Within r²SCAN+rVV10, Te4Se5 (P3m1) is found to have a volume of 28.4 Å³/atom.
pyrite-type FeO2 (Pa-3) was studied in DFT (r2SCAN), where its net magnetic moment equals 0.00 μB/atom.
Within r²SCAN+rVV10, Cs1 Ge1 Lu1 S4 (R-3) is found to have a formation energy of -1.37 eV/atom.
La2 O6 Ti1 Zn1 (R-3) was studied in hybrid DFT (HSE06), where its calculated band gap equals 4.85 eV. Experimentally, La2 O6 Ti1 Zn1 (P21/c) has a band gap of 3.9 eV (powder, diffuse reflectance).
Within DFT (r2SCAN), La3BN4 (Cmc21) is found to have a volume of 15.5 Å³/atom.
Within HSE06+D3, Cu1 I1 (P3m1) is found to have a formation energy of -0.26 eV/atom. As measured, Cu1 I1 (F-43m) has a formation enthalpy of -68.2 kJ/mol (298 K).
Al2 Pd2 Si1 (P-3m1) was studied in DFT (r2SCAN), where its net magnetic moment equals 0.00 μB/atom.
Fe2 Mn1 Si1 (Fm-3m) was studied in DFT (r2SCAN), where its density equals 7.49 g/cm³, its energy above competing phases equals 84 meV/atom, its cohesive energy equals 4.49 eV/atom and its states at Fermi level equals 0.58 per eV per atom.
C2 N4 Sr1 Zn1 (I-42d) was studied in DFT (r2SCAN), where its density equals 3.52 g/cm³, its energy above competing phases equals -3 meV/atom and its cohesive energy equals 5.28 eV/atom.
N1 Sr2 Tl1 (P63/mmc) was studied in r²SCAN+rVV10, where its density equals 6.10 g/cm³ and its cohesive energy equals 3.37 eV/atom.
Mg1 S1 (P63/mmc) was studied in hybrid DFT (HSE06), where its calculated least direct gap equals 4.00 eV.
Within hybrid DFT (HSE06), Cu1 Sr1 Te3 Y1 (Cmcm) is found to have a calculated band gap of 1.22 eV.